beta-MoB [Cmcm] by r2SCAN → lowest optical phonon at the zone centre (negative if imaginary) 203.1 cm⁻¹
tetragonal GeS2 [I-42d] by PBEsol → computed band gap 2.4 eV; vs experiment: GeS2 (amorphous): optical gap = 3.2 eV (298 K, approximate)
wurtzite ZnS, biaxial ε∥ = -3%, (0001) plane by Stillinger-Weber (force field) → volume 19 Å³/atom; vs experiment: unstrained ZnS (P63mc): volume = 19.81 Å³/atom (diffraction)
L12 ScPt3 [Pm-3m] by PBEsol → density of states within about 0.2 eV of the Fermi level 0.658 states/eV per atom, Drude plasma energy (mean over directions) 4.903 eV, resistivity times mean free path, ρλ (mean over directions) 10.10 10⁻¹⁶ Ω m²
RuIr [P-3m1] by r2SCAN → energy of formation 0.0 eV/atom
NbAl2Ir [P4/mmm] by PBE → volume 15 Å³/atom
CaMg3O4 [Pm-3m] by PET-OMAD-S (machine-learned potential) → volume 11 Å³/atom
ordered RbI0.5Cl0.5 [P4/mmm] by PBEsol0 → computed band gap 5.9 eV
ordered In0.25Ga0.25Al0.5P [I-42m] by PBEsol → lattice constant a 5.571 Å, lattice constant c 11.06 Å, density 3.505 g/cm³, mean distance to the nearest neighbour 2.382 Å
B2 NiAl by PET-MAD-S 1.6 (machine-learned potential) → volume 12 Å³/atom; vs experiment: volume = 11.96 Å³/atom (diffraction)
RuPtAgGa [F-43m], on the lattice of RuPtAgAl by PET-OMAD-S (machine-learned potential) (remark: without LO-TO splitting) → top optical phonon 220 cm-1
TiNiSi [F-43m], +2.4% uniaxial strain along [001] by GW (G₀W₀@PBE) → computed band gap 1.1 eV
A15 Mo3Ga by PET-OMAD-S (machine-learned potential) (remark: without LO-TO splitting) → top optical phonon 266 cm-1
gamma-TiAl [P4/mmm], at 6 GPa by vdW-DF-cx → resistivity times mean free path, ρλ (in the basal plane) 7.730 10⁻¹⁶ Ω m², resistivity times mean free path, ρλ (along c) 10.03 10⁻¹⁶ Ω m²
CsCl-type MgSc by PBEsol → phonon-limited resistivity at 300 K 27 μΩ cm
cubic BAs [F-43m], at 2.5 GPa by revPBE → mean electron mass 0.29 m_e
LiYSe2 [R-3m] by r2SCAN+rVV10 → volume 23 Å³/atom
ZnSe [Fm-3m] by PBEsol → volume 18 Å³/atom; vs experiment: ZnSe (F-43m): volume = 22.76 Å³/atom (diffraction)
Nowotny–Juza LiZnP by WC → lowest optical phonon at the zone centre (negative if imaginary) 233.6 cm⁻¹
K2CuBr4 [P4/mmm], at the lattice parameters of K2PdBr4 by LDA (remark: doubtful) → density of states within about 0.2 eV of the Fermi level 0.394 states/eV per atom
zinc blende SiC, -1.2% uniaxial deformation along [110] by PET-MAD-S 1.6 (machine-learned potential) → energy relative to the unstrained cell 2.070 meV/atom, uniaxial stress, positive in tension -5.292 GPa
Mg4TlAg3 [Im-3m] by PET-OMAD-S (machine-learned potential) → energy of formation -0.2 eV/atom
cubic CeO2, biaxial ε∥ = -1%, (001) plane by r2SCAN → density 7.222 g/cm³, mean distance to the nearest neighbour 2.343 Å, shortest distance from O to its first shell of neighbours 2.343 Å, longest distance from O to its first shell of neighbours 2.343 Å, strain normal to the (001) plane 0.600 %; vs experiment: unstrained CeO2 (cubic, Fm-3m): density = 7.3 g/cm³
CsO [Immm], biaxial ε∥ = -1.2%, (001) plane by BLYP+D3 → volume 28 Å³/atom; vs experiment: unstrained CsO (Immm): volume = 26.11 Å³/atom (diffraction)